First-principles data

GGA-PBEsol gives the (001) surface of monoclinic BaHgPb intermetallic [C2/m] (slab thickness = 18.3 Å) an avg. NN distance r_NN of 3.170 Å, a separation of the film's two opposite outermost atomic planes of 15.78 Å and a shortest interatomic distance of 2.928 Å.
r²SCAN gives the (001) surface of orthorhombic barium tin germanide BaSnGe2 [Cmcm] (slab thickness = 10.4 Å) a work function of 3.64 eV.
HSE06@PBE gives the (100) surface of HfSnO4 [Cmmm] (6.7 Å film) a calculated min. direct gap of 3.496 eV.
Experimentally, NiSi (Pnma) has a work function of 4.84 eV (approximate value). AM05 predicts that the (100) surface of MnP-type nickel monosilicide [Pnma] (slab thickness = 7.6 Å) has a work function of 4.63 eV.
GGA-PBEsol predicts that FeCoTi2 [Fm-3m] has a polycrystalline Poisson's ratio ν (Hill average) of 0.324, a longitudinal wave velocity of the polycrystalline aggregate of 6.525 km s⁻¹, a transverse wave speed c_T in a polycrystalline solid of 3.332 km s⁻¹ and a θ_D from elastic constants of 478.6 K.
PET-OMat-S (machine-learned potential) gives the (010) surface of orthorhombic scandium aluminum nitride ScAlN2 [Pmmn] (slab thickness = 10.9 Å) a surface energy per unit area of 0.98 J/m^2.
In experiments on TiO (C2/m), the volume is 10.80 Å³/atom (diffraction). DFT-LDA predicts that monoclinic titanium monoxide has a cell volume per atom of 10.2 Å³ per atom.
GGA-PBEsol gives neutral Ge_{Sn} in hexagonal tin germanide SnGe [P6_3mc] (supercell size: 36 atoms) a DOS within ~0.4 eV of E_F of 0.093 states/eV per atom.
r²SCAN predicts that the (010) surface of monoclinic indium aluminum gallium arsenide In4AlGaAs6 [Cm] (slab thickness = 18.9 Å) has an avg. NN distance r_NN of 2.521 Å, a separation of the film's two opposite outermost atomic planes of 17.16 Å and a shortest interatomic distance of 2.449 Å.
rev-vdW-DF2 predicts that a sheet of 1T-FeCl2 [P-3m1] (1 layer) has an energy of cleavage of 0.24 J/m^2.
Measurements on Mg2LaNi (Cmcm) find a volume of 22.75 Å³/atom (diffraction). GGA-PBEsol gives orthorhombic Mg2LaNi intermetallic [Cmcm] a cell volume per atom of 21.6 Å³ per atom.
GGA-PBEsol gives monoclinic S3Te2Zn5 [C2] a cell volume per atom of 22.3 Å³ per atom.
GGA-PBEsol gives cubic nickel ruthenium silicide NiRu3Si8 [Pm-3m] (remark: doubtful: the cell and its end members may not have kept one structure) a NiSi2–RuSi2 mixing energy (Fm-3m endmembers as reference) of -40.95 meV per atom.
GGA-PBEsol gives GaAlAsP [Pmc21] a GaAlAs2–GaAlP2 mixing energy (Pmc21 endmembers as reference) of 2.961 meV per atom.
PBE+D3(BJ) predicts that the (11-20) surface of trigonal mercury zinc sulfide HgZn3S4 [P3m1] (slab thickness = 7.7 Å) has an electron affinity (EA) of 4.02 eV.
As measured, Ru (P63/mmc) has a volume of 13.55 Å³/atom (diffraction). r²SCAN predicts that Ru [Fm-3m] has a cell volume per atom of 13.6 Å³ per atom.
GGA-PBEsol predicts that InGa4P5 [R3m] has a softest optical mode frequency at q = 0 (negative if unstable) of 45.47 cm^-1.
HSE06@PBE gives monoclinic HgS7SeZn7 [Pm] a calculated E_g of 2.25 eV.
In experiments on Sb2Se3 (orthorhombic, Pnma), the band gap is 1.2 eV (0 K, approximate). HSE06+D3(BJ) predicts that rhombohedral Sb2Se3 [R-3m] (remark: doubtful: the step to a band edge, which was taken from another method's bands, may not hold here) has a calculated E_g of 0.00 eV.
DFT-LDA gives the (11-20) surface of CuPt-type AsGa2Sb (slab thickness = 6.4 Å) an E_vac − E_VBM of 4.91 eV.
r²SCAN gives cubic C3GeSi4 [P-43m] (remark: doubtful) a DOS within ~0.4 eV of E_F of 0.075 states/eV per atom.
GGA-PBEsol gives neutral Si_{i} in hexagonal O8Pb6Si [P6_3mc] (30 atoms per supercell, pure elements as reference) a formation energy of -0.16 eV.
When VC (Fm-3m) is measured, the work function is 3.85 eV (298 K). GGA-PBEsol gives the (001) surface of rock-salt vanadium monocarbide [Fm-3m] (slab thickness = 16.5 Å) a work function of 4.33 eV.
GGA-PBE predicts that monoclinic SbBr3 (antimony tribromide) [C2/m] has a calculated E_g of 2.19 eV.